Simulation summary

When AgCu2Pt (space group Ama2) is calculated with MS-B86bl (remark: doubtful: it includes the strain energy of another functional's geometry), the formation energy per atom is 0.02 eV/atom.
When Li2AcBSe2S2 (space group Fmm2) is calculated with r2SCAN+D3(BJ)-ATM, the εs is 11.1.
When L12 Ni3Mn (using the Ni3Pd cell parameters) is calculated with DFT-HSE06 (remark: without LO-TO splitting), the ω_max(Γ) is 240 1/cm.
When Co2MnNiB2 (space group Fmm2) (sheared by +2.25% between the [001] and [100] axes) is calculated with DFT-PBEsol, the magnetic moment is 0.77 μ_B/atom.
We ran PET-OMat-S (machine-learned potential) on AlInGa4P2Sb4 (space group Cm) and found that its G_Hill is 27.22 GPa, its Hill Young's modulus EH is 68.80 GPa, its Γ-point frequency of the computational cell's topmost phonon branch is 325.9 1/cm, its mixing energy relative to InGa2PSb2 and AlGa2PSb2 in the P3m1 structure is 0.757 meV atom⁻¹, its Poisson's ratio (Voigt–Reuss–Hill average) is 0.264 and its empirical-model Hv is 4.111 GPa.
We ran DFT-HSE06 on Ba2Pb2SbSe2Br (space group I4/mmm) and found that its volume per atom is 36.0 Å3/atom.
When LaH2Br (space group R-3m) (at 6 GPa) is calculated with HSE06+BSE (remark: doubtful), the ground-state direct-exciton binding energy is 0.462 eV, the EX (lowest bright state) is 3.316 eV and the BSE refractive index at 589 nm is 2.437.
We ran DFT-HSE06 on BaLaPt2Zn2 (space group P-3m1) and found that its lowest optical phonon frequency at Γ (imaginary shown as negative) is 55.49 1/cm.
We ran PET-OMat-S (machine-learned potential) on Pt2Mg3In (space group Pn-3m) and found that its isotropic aggregate VS is 1.587 km/s and its Debye temperature from elastic constants is 192.9 K.
When Ca2P (space group Pnnm) is calculated with GAM, the volume per atom is 32.2 Å3/atom.
When Li2CoSnS4 (space group I-42m) is calculated with PET-OMat-S (machine-learned potential), the bulk modulus K is 46 GPa.
We ran DFT-r2SCAN on Sr4NiPtCu2P4 (space group Imm2) (biaxial ε∥ = -1%, (001) plane) and found that its volume per atom is 20.5 Å3/atom.
We ran evGW@r2SCAN on Ba2GaNbO6 (space group Fm-3m) and found that its theoretical E_gap is 5.54 eV.
We ran DFT-r2SCAN on RbAuI2 (space group P63/mmc) (remark: without LO-TO splitting) and found that its ω_max(Γ) is 205 1/cm.
When AgTl4AlSe8 (space group P-42m) is calculated with r2SCAN+SOC, the volume per atom is 29.4 Å3/atom.
When Mg3BN3 (space group P4/mmm) (biaxial ε∥ = -1.5%, (001) plane) is calculated with DFT-r2SCAN, the theoretical E_gap is 0.81 eV.
When Na2In3Br5 (space group C2/m) is calculated with DFT-r2SCAN, the average electronic part of the relative permittivity is 4.532 and the n∞ (orientational average) is 2.129.
When YSc2InN4 (space group Pmmm) is calculated with DFT-r2SCAN, the formation energy per atom is -1.50 eV/atom.
When Cr2MoVN4 (space group P3m1) (biaxial ε∥ = +2.4%, (0001) plane) is calculated with DFT-PBEsol (remark: without LO-TO splitting), the ω_max(Γ) is 622 1/cm.
When RhAsSe (space group P213) is calculated with GW (G0W0@r2SCAN), the theoretical E_gap is 1.66 eV.
We ran DFT-r2SCAN on Sc2Ni2Ga (space group Immm) (using the Sc2Ni2Si cell parameters) and found that its mean nearest-neighbour (NN) spacing is 2.478 angstrom and its avg. NN distance at the Ga site (4 neighbors) is 2.366 angstrom.
When CdInAsS (space group R3m) (ε_[0001] = +0.75%, uniaxial) is calculated with DFT-PBEsol, the strain energy is 0.222 meV atom⁻¹ and the uniaxial stress σ (positive in tension) is 0.586 GPa.
When cubic perovskite CsCaBr3 (space group Pm-3m) (ε_[001] = -0.5%, uniaxial) is calculated with DFT-PBEsol, the theoretical E_gap is 4.40 eV.
When Li2GaAlO4 (space group I-4) is calculated with DFT-PBEsol, the volume per atom is 10.4 Å3/atom.
We ran DFT-PBEsol on rock-salt CdS (space group Fm-3m) (+1% biaxial strain in the (110) plane) and found that its volume per atom is 20.0 Å3/atom. Experiment gives unstrained CdS (F-43m) a volume of 24.81 Å³/atom (diffraction).
When ordered Zn0.25Cd0.75Te0.75S0.25 (space group Cm) is calculated with PET-MAD-S 1.6 (machine-learned potential), the formation energy per atom is -0.63 eV/atom.
When Sr2ZnO3 (space group Imm2) is calculated with DFT-PBEsol, the εs is 14.0.
We ran DFT-r2SCAN on AgAu5S2F4 (space group C2/m) (remark: doubtful: the cell and its end members may not have kept one structure) and found that its mixing energy relative to Ag3SF2 and Au3SF2 in the Immm structure is 13.85 meV atom⁻¹.
We ran DFT (LDA) on SbAlB2P4 (space group Pm) (on the lattice of GaAlB2P4) and found that its density of electronic states g(E) within roughly 0.2 eV on either side of the Fermi level is 0.298 states/eV per atom.
We ran DFT-PBEsol on RuRh2Pt (space group I-4m2) (uniaxial ε_[001] = +1.5%, ε⊥ = 0) and found that its density of electronic states g(E) within roughly 0.2 eV on either side of the Fermi level is 1.201 states/eV per atom, its Fermi velocity averaged over the Fermi surface is 4.434 10⁵ m/s, its strain energy is 4.512 meV atom⁻¹ and its uniaxial stress σ (positive in tension) is 6.862 GPa.
When Sr2MnO2Cl2 (space group I4/mmm) is calculated with PBEsol+SOC, the density of electronic states g(E) within roughly 0.2 eV on either side of the Fermi level is 0.302 states/eV per atom, the largest single-site spin moment (m_max) is 4.077 μB and the highest atom-resolved orbital moment mL in absolute value is 0.008 μB.
When Zr3V3SiAs2 (space group P-62m) is calculated with PBEsol+DMFT, the largest persistent d-electron local moment in the paramagnet is 0.973 μB, the largest instantaneous d-shell magnetic moment is 2.105 μB and the quasiparticle mass enhancement 1/Z is 1.839.